CsCl-type IrY | PBEsol | electron-phonon coupling constant λ: 0.079 | electrons' mean free path at 300 K: 35.10 nm
CdO₆SeSn in P312, #149 | MACE-MPA-0 (machine-learned potential) (remark: without LO-TO splitting) | highest zone-center phonon: 625 cm-1
Ba₃MgO in Pm-3m, #221 | optB88-vdW | volume: 34.2 Å³/atom
rocksalt InTe, (111) plane strained biaxially by -1.2% | HSE06 | computed band gap: 0.00 eV [observed: unstrained InTe (I4/mcm): band gap 0.22 eV (polycrystal, optical absorption)]